Computed values

CuAgZn4Al2Se8 [Cm, no. 8] by PET-OMat-S+D3(BJ) (machine-learned potential) -> G_VRH 21.69 GPa, Hill-averaged Young's modulus 58.18 GPa, maximum zone-centre phonon frequency ω_max of the modelled cell 386.9 cm-1, ΔE_mix vs. Pm AgZn2AlSe4 and Pm CuZn2AlSe4 3.092 meV atom⁻¹, polycrystalline Poisson's ratio ν (Hill average) 0.341, vL (polycrystal) 4.208 km s⁻¹
ScZrPSe [R3m, no. 160] by r²SCAN -> ΔHf -1.66 eV/atom
Cd2HgSe2Te [Cm], Cl substituting for Se (next to 2 Cd and 2 Hg), 1 in 12 by HSE06 -> calculated largest energy gap near the Fermi level 0.787 eV, calculated E_LUMO − E_HOMO 0.000 eV
Np4SO3 [Pm-3m], Br substituting for S, 1 in 4 by PET-OMat-S (machine-learned potential) -> ΔE_sub 3.77 eV
Hf2Pt9Sb [P4/mmm, no. 123] by PBEsol -> density of electronic states g(E) within roughly 0.4 eV on either side of the Fermi level 0.406 states/eV per atom
Sr6Pt2Pd [P-31m, no. 162] by PBEsol -> lowest Γ-point phonon frequency excluding acoustic modes (imaginary reported as negative) 48.35 cm-1
Ca5Mg [P4/mmm, no. 123], neutral calcium vacancy defect (site 3 of 3), periodic cell with 24 atoms by r2SCAN+D3(BJ)-ATM -> density of electronic states g(E) within roughly 0.4 eV on either side of the Fermi level 1.033 states/eV per atom
WTi5C4Si2 [P3m1, no. 156], neutral titanium vacancy defect (site 3 of 5), vs. pure elements, 48 atoms/cell by r2SCAN+SOC (remark: doubtful: it includes the strain energy of another functional's geometry) -> defect formation enthalpy ΔHf 5.69 eV
ordered W0.4Mo0.6, (110) thin film, ~9 Å thick by HSE06 -> work function 4.81 eV
Nb2Ge [I4/mcm, no. 140], neutral interstitial nitrogen, periodic cell with 24 atoms by optB88-vdW -> density of electronic states g(E) within roughly 0.4 eV on either side of the Fermi level 0.667 states/eV per atom
SnO2 [Fd-3m], (001) surface, 8.9 Å film by r2SCAN+rVV10 (remark: doubtful: it includes the strain energy of another functional's geometry) -> surface formation energy 1.17 J m-2
YCuSi [P6_3/mmc, no. 194] by r²SCAN -> a 4.095 Å, length of lattice vector c 7.691 Å [observed: a = 4.147, c = 7.448 Å (diffraction)]